Crystal & Symmetry & System & Method & Cell volume per atom [Å3/atom] & lab value \\
\hline
trigonal SnSi$_{11}$ & P3m1, No. 156 & - & PBEsol & 21 & - \\
tetragonal Si$_4$C$_3$Ge & P$\bar{4}$m2, No. 115 & - & r2SCAN & 12 & - \\
trigonal HfZr$_5$CN$_5$ & P3m1, No. 156 & [1$\bar{1}$00] axis strained uniaxially by -1.5% & PET-OMat-S (machine-learned potential) & 12 & - \\
tetragonal Pt$_2$FeMn & P4/mmm, No. 123 & - & PBEsol & 14 & - \\
hexagonal In$_2$BaP$_2$ & P6$_3$/mmc, No. 194 & - & r2SCAN & 28 & In2BaP2 (P21/m): volume 26.92 Å³/atom (90 K, diffraction) \\
rhombohedral CaCNSb & R3m, No. 160 & at 0.5 GPa & MACE-MPA-0 (machine-learned potential) & 22 & - \\
CsAuCuCl3 & Ama2 & - & PET-MAD-S 1.6 (machine-learned potential) & 29 & - \\
BaZrS3 & P63/mmc & - & PET-OMat-S (machine-learned potential) & 26 & - \\
tetragonal MnPt$_2$Ni$_3$ & P4/mmm, No. 123 & - & PET-OMat-S (machine-learned potential) & 13 & - \\
monoclinic ordered In$_{0.75}$Al$_{0.25}$As & Cm, No. 8 & - & optB86b-vdW & 27 & - \\
tetragonal TiSnEu$_2$O$_6$ & P4/mmm, No. 123 & - & PBEsol & 13 & - \\
rhombohedral Al$_2$BiGa$_5$O$_{12}$ & R3, No. 146 & - & MACE-MPA-0 (machine-learned potential) & 10 & - \\